{"compound": "Sc2HfTe4", "space_group": "Cmmm", "method": "r²SCAN", "remark": "without LO-TO splitting", "highest Γ-point phonon frequency [cm⁻¹]": 226}
{"compound": "AlGaN2", "space_group": "P4/nmm", "system": "at 4 GPa", "method": "GGA-PBEsol", "remark": "without LO-TO splitting", "highest Γ-point phonon frequency [cm⁻¹]": 727}
{"compound": "TiLuSbO6", "space_group": "P312", "system": "fixed LuHfSbO6 cell", "method": "r²SCAN", "remark": "without LO-TO splitting", "highest Γ-point phonon frequency [cm⁻¹]": 644}
{"compound": "WZnF6", "space_group": "R-3", "method": "MACE-MPA-0 (machine-learned potential)", "remark": "without LO-TO splitting", "highest Γ-point phonon frequency [cm⁻¹]": 618}
{"compound": "PbB2HfO6", "space_group": "R-3", "method": "HSE", "remark": "without LO-TO splitting", "highest Γ-point phonon frequency [cm⁻¹]": 1268}
{"compound": "Ca4SbCl5", "space_group": "Immm", "method": "BLYP", "remark": "without LO-TO splitting", "highest Γ-point phonon frequency [cm⁻¹]": 232}
{"compound": "Cu4Cd", "space_group": "I4/m", "method": "GGA-PBEsol", "remark": "without LO-TO splitting", "highest Γ-point phonon frequency [cm⁻¹]": 208}
{"compound": "BiCu2CsCl6", "space_group": "R-3", "method": "GGA-PBEsol", "remark": "without LO-TO splitting", "highest Γ-point phonon frequency [cm⁻¹]": 278}
{"compound": "TiZrHfBa3O9", "space_group": "P3m1", "system": "(0001) in-plane biaxial strain of +2%, no out-of-plane cell relaxation", "method": "r²SCAN", "remark": "without LO-TO splitting", "highest Γ-point phonon frequency [cm⁻¹]": 743}
{"compound": "cubic boron arsenide", "space_group": "F-43m", "system": "under uniaxial strain of -3% in the [001] direction", "method": "HISS", "remark": "without LO-TO splitting", "highest Γ-point phonon frequency [cm⁻¹]": 755, "experiment": "unstrained BAs (zinc blende, F-43m): highest zone-centre phonon 698 cm⁻¹ (single crystal, 294 K, Raman spectroscopy)"}
{"compound": "GaInAs2O8", "space_group": "P-1", "system": "fixed InGaSb2O8 cell", "method": "MACE-MPA-0 (machine-learned potential)", "remark": "without LO-TO splitting", "highest Γ-point phonon frequency [cm⁻¹]": 620}
{"compound": "GaY3O6", "space_group": "Cmc21", "method": "SevenNet-l3i5 (machine-learned potential)", "remark": "without LO-TO splitting", "highest Γ-point phonon frequency [cm⁻¹]": 637}
{"compound": "Ir2NiAgAl4", "space_group": "Cmmm", "method": "MACE-MPA-0 (machine-learned potential)", "remark": "without LO-TO splitting", "highest Γ-point phonon frequency [cm⁻¹]": 354}
{"compound": "YSi2", "space_group": "P6/mmm", "method": "SevenNet-0 (machine-learned potential)", "remark": "without LO-TO splitting", "highest Γ-point phonon frequency [cm⁻¹]": 313}
{"compound": "SnOsMn2", "space_group": "F-43m", "method": "PET-OMat-S (machine-learned potential)", "remark": "without LO-TO splitting", "highest Γ-point phonon frequency [cm⁻¹]": 224}
{"compound": "AuNi5", "space_group": "P4/mmm", "method": "GGA-PBEsol", "remark": "without LO-TO splitting", "highest Γ-point phonon frequency [cm⁻¹]": 280}